DFT results

| Crystal | Symmetry | Case | Method | Calculated band gap [eV] | lab value |
|---|---|---|---|---|---|
| Al1 In1 N4 Sc2 | I-4m2, #119 | 1 + 1 superlattice | DFT (PBEsol) | 1.34 | - |
| Co4 Ge1 Hf2 Si1 | P4/mmm, #123 | 1 + 1 superlattice | RPBE | 0.00 | - |
| BaSrTi2O6 | P4/mmm | 1 + 1 superlattice | HSE06 hybrid DFT | 3.25 | Ba0.5Sr0.5TiO3 (alloy, Pm-3m): optical gap = 3.96 eV (film) |
| wurtzite InAs | P6_3mc, #186 | - | PBEsol0 | 0.67 | InAs (wurtzite, P63mc): band gap = 0.44 eV (nanostructure, 300 K, polarized photocurrent spectroscopy) |
| Al1 In1 P2 | P-4m2, #115 | - | HSE06@PBE | 2.29 | In0.5Al0.5P (zincblende random alloy, F-43m): smallest direct gap = 2.6 eV (film, low-temperature optical absorption) |
| Ge1 S2 Se2 Zn2 | Fmm2, #42 | 1 + 1 superlattice | PW91 | 1.86 | - |
| Se1 Te1 W1 | - | 2D sheet, two layers, turned 180°, Te over W | DFT-LDA | 0.85 | - |
| Br6 Mg1 Sn2 | P-31m, #162 | - | revPBE+D3(BJ) | 1.71 | - |
| Mo1 Te2 | - | 2D sheet, two layers, parallel, Te over Te | r²SCAN+rVV10 | 1.15 | - |
| Re4S2Se5Te | P3m1 | - | DFT-LDA | 0.00 | - |
| As1 Ga3 P1 Sb1 | Imm2, #44 | - | r²SCAN+D3(BJ) | 0.68 | - |
| rock-salt CsBr | Fm-3m | - | HSE06 hybrid DFT | 5.69 | CsBr (CsCl type, Pm-3m): band gap = 7.3 eV (mostly low-temperature values) |
| Sb1 Sc1 Se1 Te2 | - | 2D sheet, two layers, parallel, Se over Te | PBE+D3(BJ) | 0.45 | - |
| zincblende AlP | - | - | PBE0 | 3.05 | band gap = 2.5 eV (sphalerite, 298 K) |
| rutile GeO2 | - | - | r2SCAN meta-GGA | 2.19 | band gap = 4.68 eV (rutile) |
| Pt1 Se2 | - | 2D sheet, two layers, turned 180°, Se over a deeper Se | LDA (VWN) | 0.40 | - |